- rutile SnO2 (space group P42/mnm), +1% biaxial strain in the (001) plane: GGA-PBE (remark: without LO-TO splitting) ω_max(Γ) 666 cm-1 [experiment: unstrained SnO2 (rutile (cassiterite), P42/mnm): highest zone-centre phonon 773 cm⁻¹ (Raman)]